Simulation summary

Task: estimate the PBEsol result for LaCo4B [P6/mmm].
Answer: ΔEf -0.22 eV per atom

Q: What does r2SCAN+U give for SrLaNiTaO6 [Cm, no. 8]?
A: The magnetic moment per atom is 0.04 Bohr magnetons per atom.

Q: What does r2SCAN+rVV10 give for Ti3Mo2Si3 [Amm2]?
A: The ΔEf is -0.64 eV per atom.

Q: What does r2SCAN+U give for M'-LuTaO4 [P2/c, no. 13]?
A: The computed smallest direct band-gap energy Eg,dir is 4.96 eV.

Q: What does the study of adsorption in the RPA (on RPBE's orbitals and structures) give for the (001) surface of Pd4AuCd3 [Pmmm]?
A: The E(top) − E(best other site) for H in the RPA is 0.23 eV.

Task: estimate the r2SCAN result for MgRuGe [P4/nmm, no. 129].
Answer: calculated density 6.36 g/cm^3, decomposition energy ΔEd (compound minus competing phases) -87 meV atom⁻¹, cohesive energy (E_coh) 4.33 eV per atom and DOS at EF 0.31 per eV per atom

Q: What does r2SCAN give for the Sc4HfN5 (110) surface [I4/mmm, no. 139]?
A: The electron work function is 2.29 eV.

Q: What does r2SCAN give for Ba3SrNb2O9 [P-3m1, no. 164]?
A: The ΔEf is -3.19 eV per atom.

Q: What does r2SCAN+rVV10 give for NOF [P212121, no. 19]?
A: The calculated density is 2.03 g/cm^3, the decomposition energy ΔEd (compound minus competing phases) is -14 meV atom⁻¹ and the cohesive energy (E_coh) is 3.35 eV per atom.
In the lab, NOF (solid) shows a density of 1.719 g/cm³ (solid, below melting point).

Q: What does HSE06, as a correction to r2SCAN+rVV10 give for the Bi2GeTe4 (0001) surface [R-3m, no. 166]?
A: The ionisation potential at the HSE06 level is 4.85 eV and the electron affinity χ of the lowest-energy surface calculated with HSE06 is 4.09 eV.

Task: estimate the r2SCAN result for Ti5Ge4 [Pnma, no. 62].
Answer: magnetic moment per atom 0.00 Bohr magnetons per atom

Task: estimate the r2SCAN+rVV10 result for Ge2As2Se5 [P-3m1, no. 164].
Answer: magnetic moment per atom 0.00 Bohr magnetons per atom

Task: estimate the HSE06 with spin-orbit coupling where it matters, at 300 K result for Cu2InAlS4 [I-4, no. 82].
Answer: HSE06 density-of-states hole mass mdh 2.29 m₀

Task: estimate the PBEsol result for Ti5Hg2C3 [R-3m, no. 166].
Answer: ΔEf -0.74 eV per atom

Task: estimate the HSE06 result for Zn2AuBS4 [I-42m, no. 121].
Answer: computed band-gap energy 2.35 eV

Task: estimate the r2SCAN+rVV10 result for SrO2 [I4/mmm, no. 139].
Answer: K0 92 GPa

Task: estimate the B3LYP result for Ba7LuW8O32 [I-4, no. 82] (remark: the magnetic order is undecided).
Answer: magnetic moment per atom 0.02 Bohr magnetons per atom

Task: estimate the r2SCAN result for La3AgN [Pnma] (elements: metals).
Answer: lowest antisite pair formation energy 2.14 eV

Q: What does r2SCAN+rVV10 give for GdCl2 [P63/mmc, no. 194] (remark: the magnetic order is undecided)?
A: The magnetic moment per atom is 2.67 Bohr magnetons per atom.

Task: estimate the r2SCAN+rVV10 result for Sc4C2I5 [C2/m, no. 12].
Answer: maximum local moment m_max 0.20 μB, magnetization 0.00 T, absolute spin polarisation at the Fermi level 0.00 % and energy advantage of parallel spin alignment over the best alternative arrangement -12 meV per magnetic atom

Task: estimate the r2SCAN result for Nb3As [Pm-3n, no. 223].
Answer: calculated density 8.73 g/cm^3, decomposition energy ΔEd (compound minus competing phases) 78 meV atom⁻¹, cohesive energy (E_coh) 5.97 eV per atom and DOS at EF 0.36 per eV per atom

Task: estimate the r2SCAN result for Li8Te2O9 [P-1, no. 2].
Answer: ΔEf -1.85 eV per atom

Q: What does r2SCAN give for the Sc4AsS2 (130) surface [Cmcm, no. 63] (remark: on (130), with the saddle 0.30 eV below the gas)?
A: The dissociative adsorption barrier of gas-phase H2 (r2SCAN) is 0 eV.

Q: What does r2SCAN give for Ta2CoAl3 [R-3m, no. 166]?
A: The K0 is 180 GPa.

Task: estimate the r2SCAN+rVV10 result for NaLiBi [P-62m, no. 189].
Answer: K0 28 GPa

Task: estimate the r2SCAN result for Tb2PdGe2 [C2/m, no. 12].
Answer: ΔEf -1.02 eV per atom

Q: What does r2SCAN+rVV10 give for MgCd4Te5 [I-4m2, no. 119]?
A: The atomic volume is 34.4 Å³ per atom.

Q: What does r2SCAN give for BaLaSn [I4/mmm, no. 139]?
A: The calculated density is 5.41 g/cm^3, the decomposition energy ΔEd (compound minus competing phases) is 30 meV atom⁻¹, the cohesive energy (E_coh) is 3.80 eV per atom and the DOS at EF is 0.50 per eV per atom.

Task: estimate the r2SCAN+rVV10 result for In15Ge16ReTe48 [C2, no. 5].
Answer: shear modulus μ 15 GPa and Young's modulus (Y) 39 GPa

Q: What does r2SCAN+rVV10 give for the PbTi2O6 (110) surface [Pbcn, no. 60]?
A: The surface energy is 1.27 J/m2.

Q: What does DD-RSH-CAM with spin-orbit coupling give for Ag2GeS3 [P21/c, no. 14]?
A: The computed band-gap energy is 2.54 eV.
When Ag2GeS3 (Cmc21) is measured, the optical gap is 2.04 eV (extrapolated as for an indirect gap, at an unstated temperature, by diffuse reflectance, on a polycrystalline sample).

Q: What does r2SCAN give for the (20-1) surface of Ti8C4O3 [C2/m] (remark: on the Ti4C3 side of (20−1), next to Ti)?
A: The dissociation barrier of adsorbed NH3 (r2SCAN) is 0.87 eV, the dissociative adsorption barrier of gas-phase NH3 (r2SCAN) is 0.01 eV, the E_ads(dissociated NH3, adjacent fragments, r2SCAN) is -1.79 eV and the DFT-r2SCAN transition-state energy for bond cleavage in NH3 is 0.007 eV.